Computed values

formula	symmetry	case	functional	remark	result	measured
LiLuNiGe	F-43m	-	optB86b-vdW	-	min. optical phonon freq. at Γ (imag. as negative) 159.0 cm⁻¹	-
EuHg2	P6/mmm, hexagonal	-	PBEsol	-	K0 47 GPa	-
Cs2TiF2I4	C2/m, monoclinic	-	LDA	-	mean atomic volume 33.9 Å³ per atom	-
C16H10ZnN4O2	P-1, triclinic	-	r2SCAN+D3(BJ)	-	longest C–X distance (X = first-shell neighbor) 1.442 angstrom	-
CClF3	Cmc21, orthorhombic	external pressure of 6 GPa	DD-r2SCANH	-	computed minimum direct energy gap 11.63 eV	-
LiGaSTe	P3m1	-	r2SCAN+D3(BJ)	-	mean atomic volume 22.2 Å³ per atom	-
LaSnHfAs3	P21/m	-	PBEsol	-	unit cell dimension a 7.870 angstrom; unit-cell edge length b 4.001 angstrom; unit-cell edge length c 9.038 angstrom; theoretical density 7.979 g/cm3; average distance from each atom to its closest neighbor 2.724 angstrom; angle β between the conventional lattice vectors a and c 104.9 °	-
MgCu2TiTe4	I-4	-	PBEsol	-	ΔEf -0.34 eV per atom	-
TiNb4C4	I4/m, tetragonal	-2% [110] uniaxial strain	HSE06	-	computed Eg 0.00 eV	-
cubic LaCuO3	-	-	SevenNet-0 (machine-learned potential)	-	K0 177 GPa	-
PdPt4	C2/m, monoclinic	external pressure of 12 GPa	PBEsol	-	mean atomic volume 14.3 Å³ per atom	-
Al3B4N6As	R3m, rhombohedral	-	PET-MAD-S 1.6 (machine-learned potential)	-	ΔEf -0.85 eV per atom	-
Hf4IrRh3As4	P-43m, cubic	-	LDA	-	mean atomic volume 17.9 Å³ per atom	-
Pb4HgSe2Te3	I4mm, tetragonal	-	GFN1-xTB (tight binding)	without LO-TO splitting	highest optical phonon frequency at Γ 176 cm⁻¹	-
VS2	Pa-3, cubic	moments aligned ↑↑↓↓	HSE06	-	magnetic moment per atom 0.00 μB per atom	-
brookite TiO2	Pbca, orthorhombic	-	Buckingham (force field)	-	mean atomic volume 10.6 Å³ per atom	volume 10.72 Å³/atom (diffraction)
CaSbO3	R-3, rhombohedral	cell parameters taken from CaBiO3	r2SCAN+D3(BJ)	doubtful	mh* (harmonic average over directions) 1.379 m0	-
CoAsS	Pmn21	-	PBEsol+DMFT	-	computed Eg 0.00 eV	CoAsS (cobaltite, Pca21): band gap 0.6 eV (298 K)
W3Sn	Pm-3n, cubic	-	PET-OMat-S (machine-learned potential)	-	mean atomic volume 17.1 Å³ per atom	-
AsNO	I212121, orthorhombic	cell parameters taken from PNO	r2SCAN	-	mh* (harmonic average over directions) 1.708 m0; GH 26.25 GPa; VRH Young's modulus 71.30 GPa; Poisson's ratio (Hill) 0.358; vL (polycrystal) 5.035 km/s	-
MgSe	R-3m, rhombohedral	-	r2SCAN+D3(BJ)	-	electron effective mass m* 0.26 m0	-
B5PAs4	R3m, rhombohedral	-	r2SCAN-L	-	mh* (harmonic average over directions) 0.245 m0	-
CsKOsO4	I-4	-	BLYP	-	GH 4.62 GPa; VRH Young's modulus 12.53 GPa; C11 26.14 GPa; C12 9.69 GPa; C13 10.02 GPa	-
Fe8Pt6CoPd	P-1	at 20 GPa	CHGNet 0.3.0 (machine-learned potential)	-	mean atomic volume 11.9 Å³ per atom	-
LaNiO2	R-3m, rhombohedral	-	MGGAC	-	magnetic moment per atom 0.25 μB per atom	-
MgHfPtZn	P42/mmc, tetragonal	-	HSE06	-	computed Eg 0.00 eV	-
BeNa2GeO4	I-4, tetragonal	-	PBEsol	-	electron effective mass m* 0.42 m0	-
Al7As4Sb3	R3, rhombohedral	-	HSE06	-	mean atomic volume 25.5 Å³ per atom	-
CrPt7	Fm-3m, cubic	-	PBEsol+SOC	-	magnetic moment per atom 0.41 μB per atom	-
Sc5Bi4Se	Immm, orthorhombic	-	SCAN	-	mean density of states in a window of roughly ±0.2 eV centred on EF 0.297 states/eV per atom	-
Ba5SrLa2Cd8	I4/mmm, tetragonal	-	r2SCAN	-	theoretical density 5.750 g/cm3; average distance from each atom to its closest neighbor 3.518 angstrom; unit cell dimension a 5.816 angstrom; unit-cell edge length c 33.31 angstrom; average distance from the Cd site to its first coordination shell 3.733 angstrom	-
In7NAs6	R3m, rhombohedral	-	PET-OMat-S (machine-learned potential)	-	K0 52 GPa	-